Within r2SCAN+U, YIG (Y₃Fe₅O₁₂) in Ia-3d is found to have a K0 of 165 GPa. Experimentally, Y3Fe5O12 (Ia-3d) has a bulk modulus of 161.5 GPa (garnet, single crystal, 296 K, from single-crystal stiffnesses).

Within DFT-r2SCAN, Mn3HgB in Pm-3m is found to have a largest site-resolved magnetic moment of 3.20 μ_B, a magnetic polarization J of 1.66 T, a spin polarization ratio at the Fermi energy (absolute value) of 4 % and an energetic preference for ferromagnetism over the lowest-lying alternative ordering of 46 meV per magnetic atom.

Within DFT-r2SCAN, SrBiCuS₃ in P4/nmm is found to have a ρ of 5.49 g/cm³, a ΔE vs. competing phases of 77 meV/atom and an E_coh per atom of 3.80 eV/atom.

K₂Pd₃S₄ in Fmmm was studied in DFT-r2SCAN, where its ρ equals 4.12 g/cm³, its ΔE vs. competing phases equals -30 meV/atom and its E_coh per atom equals 3.70 eV/atom.

Sr₂SiO₃Br₂ in I4/m was studied in DFT-r2SCAN, where its electronic dielectric permittivity εel (r2SCAN meta-GGA) equals 3.13.

BaNdFe₂O₅ in P4/mmm was studied in r2SCAN+U, where its formation energy per atom equals -2.6 eV/atom.

LiEu₂IrO₆ in P2₁/c was studied in DFT-PBE, where its magnetization M equals 1.0 μB/atom.

U₂B₂N in R-3m was studied in DFT-r2SCAN, where its ρ equals 13.79 g/cm³, its ΔE vs. competing phases equals 68 meV/atom, its E_coh per atom equals 6.52 eV/atom and its density of states at the Fermi level equals 0.74 per eV per atom.

AgVP₂Se₆ in C2 was studied in DFT-PBE, where its cell volume per atom equals 27 A^3/atom. In the lab, AgVP2Se6 (C2) shows a volume of 23.35 Å³/atom (diffraction).

Within the learned potential PET-MAD, at its own relaxed structure and not DFT's, RbAuTiTe3 in P21/m is found to have a relaxed volume (MLIP only) of 30.78 A^3/atom, a ΔEf (MLIP-only relaxation) of -0.805 eV/atom and a distance to the convex hull for the structure optimised solely with a machine-learnt potential of 17 meV/atom.

Within DFT-r2SCAN, K₂Ba₄Nb₂O₉(O₂) in P1 is found to have a cell volume per atom of 17 A^3/atom.

Within r2SCAN+rVV10, Os₃Si₄As₃ in Im-3m is found to have a modulus of rigidity of 136 GPa and a tensile modulus of 333 GPa.

lead bromide (PbBr₂) in Fm-3m was studied in vdW-DF-cx, where its formation energy per atom equals -0.9 eV/atom. In the lab, PbBr2 (orthorhombic, Pnma) shows a formation enthalpy of -278.7 kJ/mol (298 K).

NaBa2Sb in Fm-3m was studied in DFT-HSE06, where its computed band gap equals 0.0 eV.

zinc phosphorus trisulfide (Zn₂P₂S₆) in C2/m was studied in DFT-r2SCAN, where its first-step gravimetric O₂ capacity equals 2.9 %.

Within DFT-r2SCAN, CsCu₂F₇ in P2/c is found to have a cell volume per atom of 14 A^3/atom.